DFT results

We ran DFT-LDA on SnPbGe2Si8 (P1) and found that its volume is 22 Å³ per atom.

When ordered In0.5Ga0.5BSb2 (#38) is calculated with BEEF-vdW, the volume is 26 Å³ per atom.

When KLuSe2 (#164) is calculated with DFT (PBEsol), the volume is 27 Å³ per atom.

When ScV3O6 (#146) is calculated with MACE-MPA-0 (machine-learned potential), the volume is 11 Å³ per atom.

We ran r2SCAN meta-GGA on Mg2Zn4SeTe5 (#156) and found that its volume is 29 Å³ per atom.

When MgCdHf2O6 (Amm2) is calculated with r2SCAN meta-GGA, the volume is 12 Å³ per atom.

When Zr4Cd (#139) is calculated with SG4, the volume is 22 Å³ per atom.

We ran HSE06 hybrid DFT on KHS (I4/m) and found that its volume is 21 Å³ per atom.

We ran DFT-LDA on Al2GeSe (#122) ((001)-plane biaxial strain: +1%) and found that its volume is 23 Å³ per atom.

When ordered Ge0.25Si0.75 (#164) is calculated with r2SCAN meta-GGA, the volume is 21 Å³ per atom.

When ordered Sn0.125Si0.875 (#115) ((001)-plane biaxial strain: +1%) is calculated with GFN1-xTB (tight binding), the volume is 23 Å³ per atom.

When MgSnZn2Te4 (I-4) is calculated with r2SCAN meta-GGA, the volume is 34 Å³ per atom.

When SiC (#65) ((001)-plane biaxial strain: +0.8%) is calculated with SCAN+rVV10, the volume is 15 Å³ per atom. Experimentally, unstrained SiC (R3m) has a volume of 10.34 Å³/atom (diffraction).

We ran r2SCAN meta-GGA on BaAg2GaGe (I-4m2) and found that its volume is 24 Å³ per atom.

When AgCuZn2 (#139) is calculated with r2SCAN-L, the volume is 14 Å³ per atom.

When D022 TaPd3 (#139) is calculated with r2SCAN meta-GGA, the volume is 15 Å³ per atom. In the lab, it shows a volume of 15.01 Å³/atom (diffraction).